When Ag3PS4 (Pmn21) is measured, the optical gap is 2.43 eV (at room temperature, by diffuse reflectance). With an optimally tuned hybrid with spin-orbit coupling, we obtain for Ag3PS4 (Pmn21, No. 31) a calculated band gap of 2.68 eV.

With r²SCAN, we obtain for full-Heusler Co2TiGe a volume of 12.2 Å³ per atom.

Calculations on MnSc4S7 (Cm, No. 8) with HSE yield a calculated band gap of 1.38 eV.

With r2SCAN with the gap of HSE06, with independent particles, we obtain for CaPbZr2O6 (Pmc21, No. 26) a film's extinction coefficient k at 532 nm of 0.00 and a film's refractive index n at 532 nm of 2.27.

With r²SCAN, we obtain for the (001) surface of Ti4TaOs (C2/m) a surface energy of 2.44 J/m².

With r²SCAN, we obtain for Ti4CN3 (R-3m) a resistivity at 300 K of 18.3 μΩ cm.

When Ba2ZnO3 (C2/c) is measured, the volume is 17.36 Å³/atom (diffraction). Calculations on Ba2ZnO3 (C2/c, No. 15) with HSE yield a volume of 17.4 Å³ per atom.

Calculations on a (010)-oriented surface of TbMn4Si2 (Cmmm, No. 65) with r²SCAN yield a work function of 3.05 eV.

With a constant relaxation time in r2SCAN with spin-orbit coupling, we obtain for CdGa4Sb4S (R3m, No. 160) (temperature: 900) a Seebeck coefficient without doping at 900 K of -94 μV/K.

With a calculation of effective masses (r2SCAN on HSE06's structure, without spin-orbit coupling), we obtain for BeP2N4 (R-3) a distance from the electrons' edge to the other spin's of 0.00 eV, an electrons' distance to the next band at their edge of 0.67 eV, a holes' least distance to the next band, among the states near their edge of 0.33 eV, a hole mass in the lightest direction of 0.92 mₑ, a hole mass in the heaviest direction of 1.86 mₑ and a distance from the holes' edge to the other spin's of 0.00 eV.

With vdW-DF-cx, we obtain for As3Te2S (P-3m1, No. 164) a formation energy of -0.04 eV per atom.

Calculations on ruarsite (RuAsS) with r²SCAN yield a formation energy of -0.60 eV per atom.

With r2SCAN, with independent particles, we obtain for PrCoSb2 (P4/nmm, No. 129) (gap: HSE06) a thickness for an optical density of 3 at 193 nm of 48 nm, a film's refractive index n at 193 nm of 1.53 and a film's extinction coefficient k at 193 nm of 2.28.

In experiments on Y2Cu2O5 (Pnma), the volume is 13.77 Å³/atom (diffraction). With r2SCAN+U, we obtain for Y2Cu2O5 (Pnma, No. 62) a volume of 13.8 Å³ per atom.

With r²SCAN, we obtain for Cr2C (Pnnm) a volume of 10.6 Å³ per atom.

With r²SCAN, we obtain for NiZnAl4 (P4/mcc, No. 124) a volume of 14.7 Å³ per atom.

Calculations on a (10-10)-oriented surface of HoAu3Al7 (R-3c, No. 167) with GGA-PBEsol yield a work function of 4.18 eV.

Calculations on ordered BeSn0.5Ge0.5P2 (I-4, No. 82) with r2SCANh yield a volume of 18.6 Å³ per atom.

With r²SCAN, we obtain for CuScAs2O7 (C2, No. 5) a density of 4.43 g/cm³, an energy above competing phases of 60 meV/atom and a cohesive energy of 4.84 eV/atom.

Calculations on Zn3TeS2 (Fdd2, No. 43) with strained cells' levels (r2SCAN, without spin-orbit coupling) yield an electrons' deformation potential of 6.4 eV.

Calculations on Mn2Pd5Cu (I4/mmm) with r²SCAN yield a density of 10.15 g/cm³, an energy above competing phases of 21 meV/atom, a cohesive energy of 4.21 eV/atom and a states at Fermi level of 0.53 per eV per atom.

With HSE, we obtain for KGaTe2 (I-42d, No. 122) a calculated band gap of 2.12 eV.

With r²SCAN, we obtain for a (112)-oriented surface of Sc4MgAg3 (Pmmm, No. 47) a work function of 3.76 eV.

With r2SCAN's bands fitted to HSE06's (with spin-orbit coupling), we obtain for Na3Cd2Cl7 (Cmc21, No. 36) a band gap of the bands used, in HSE06 with spin-orbit coupling of 4.55 eV.